Calculated properties

We ran PET-OMat-S (machine-learned potential) on CsSnI2Br perovskite (P4/mmm) and found that its heat of formation is -1.17 eV atom⁻¹.

When germanium incorporated on the aluminum sublattice (8-fold site) in tetragonal Al2 Co2 Ti1 (#107) (10% Ge) is calculated with DFT (PBEsol), the unit-cell edge length a is 2.798 Å, the lattice constant c is 15.93 Å, the mean distance between the dopant and its 8 nearest neighbours is 2.428 Å and the change in average atomic volume is 0.093 %.

We ran DFT (PBE) on a neutral carbon interstitial defect in tetragonal Ag1 O1 (#131) (32-atom cell) and found that its D(E) averaged from about 0.4 eV below to about 0.4 eV above E$_F$ is 0.432 states/eV per atom.

We ran r2SCAN+SOC on a (100)-oriented surface of tetragonal Pb2 Ru1 (#136) (6.7 Å film) (remark: doubtful: it includes the strain energy of another functional's geometry) and found that its surface energy σ is 0.91 J/m^2.

When a neutral As interstitial in zinc-blende GaAs (F-43m) (32-atom cell) is calculated with PBE+D3(BJ) (remark: doubtful: the moment doesn't fit the electron count, so bands are partly filled on this k-mesh), the theoretical occupied-unoccupied gap is 0.000 eV.

When hexagonal Ge1 Hf1 O4 (#186) is calculated with HSE06@PBE, the theoretical VBM–CBM gap is 6.27 eV.

In the lab, GeSe (orthorhombic layered, Pnma) shows an ionisation energy of 5.48 eV (XPS). When a (11$\bar{2}$0)-oriented surface of rhombohedral GeSe (#160) (15.7 Å film) is calculated with HSE06@PBE, the ionization potential (IP) is 5.00 eV.

We ran HSE03 on Li2MgMn3O8 (R-3m) and found that its theoretical VBM–CBM gap is 3.27 eV.

When Mg1 O2 Zn1 (alloy, P63mc) is measured, the band gap is 4.5 eV (film). We ran hybrid DFT (HSE06) on phosphorus incorporated on the oxygen sublattice (next to 3 Mg and 1 Zn) in trigonal Mg1 O2 Zn1 (#156) (1 in 18) and found that its theoretical widest band gap in the vicinity of the Fermi level is 1.415 eV, its theoretical occupied-unoccupied gap is 0.000 eV, its cell spin magnetic moment is 1 μB and its largest on-site spin moment is 0.331 μB.

We ran DFT (PBEsol) on AlIn3AsSb3 (R3m) and found that its cell volume per atom is 31.5 Å3/atom.

When hafnium incorporated on the niobium sublattice (next to 6 C) in trigonal C2 N3 Nb2 W3 (#156) (25% Hf) is calculated with DFT (PBEsol), the D(E) averaged from about 0.4 eV below to about 0.4 eV above E$_F$ is 0.283 states/eV per atom.

We ran DFT (PBEsol) on the (110) surface of beta-Zn2V2O7 (C2/m) (10.1 Å film) and found that its theoretical VBM–CBM gap is 2.31 eV.

When tetragonal Er1 Gd1 O8 V2 (#119) is calculated with hybrid DFT (HSE06), the net spin moment is 0.83 Bohr magnetons per atom.

We ran hybrid DFT (HSE06) on a sheet of BiInSe2Te (R3m) (2 layers) and found that its theoretical VBM–CBM gap is 0.82 eV.

We ran PET-OMAD-S (machine-learned potential) on a (11$\bar{2}$0)-oriented surface of rhombohedral Al2 Ga3 P5 (#160) (5.8 Å film) and found that its surface energy σ is 0.98 J/m^2.

When HfZrTi2O8 (Pmmm) is calculated with SevenNet-0+D3(BJ) (machine-learned potential) (remark: doubtful: the cell and its end members may not have kept one structure), the mixing energy relative to HfTiO$_4$ and ZrTiO$_4$ in the Pmmm structure is 0.794 meV per atom.

When Ti4Ni4Si3Ge (P-43m) is calculated with r2SCAN+rVV10 (remark: doubtful: it includes the strain energy of another functional's geometry), the mixing energy relative to TiNiSi and TiNiGe in the F$\bar{4}$3m structure is -0.188 meV per atom.

When the (100) surface of SnP (I4mm) (7.6 Å film) is calculated with PW91 (remark: doubtful: it includes the strain energy of another functional's geometry), the surface energy σ is 0.54 J/m^2.

Measurements on bulk GeTe (R3m) find an optical gap of 0.5 eV. We ran DFT (LDA) on the (001) surface of GeTe (Pnma) (8.5 Å film) and found that its theoretical VBM–CBM gap is 0.68 eV.

When a (100)-oriented surface of monoclinic O4 Ti1 Zr1 (#12) (5.2 Å film) is calculated with DFT (PBE), the EA is 3.23 eV.

We ran revPBE on SnGeO4 (C2) and found that its cell volume per atom is 20.0 Å3/atom.

Experimentally, AlN (P63mc) has an ionisation energy of 9.5 eV (air-exposed epitaxial film, unchanged after sputter and anneal, synchrotron ARUPS). When a (110)-oriented surface of 3C-AlN (7.8 Å film) is calculated with LAK, the ionization potential (IP) is 5.66 eV.

When a (010)-oriented surface of monoclinic Ge1 O4 Si1 (#14) (8.7 Å film) is calculated with DFT (PBE), the EA is 5.56 eV.

We ran vdW-DF-cx on Ba2SrCdFe2O6 (C2/m) and found that its D(E) averaged from about 0.4 eV below to about 0.4 eV above E$_F$ is 0.346 states/eV per atom, its spin polarization P close to the Fermi level is -51.42 %, its largest on-site spin moment is 2.889 μB and its mixing energy relative to Sr$_3$CdFe$_2$O$_6$ and Ba$_3$CdFe$_2$O$_6$ in the C2/m structure is 7.166 meV per atom.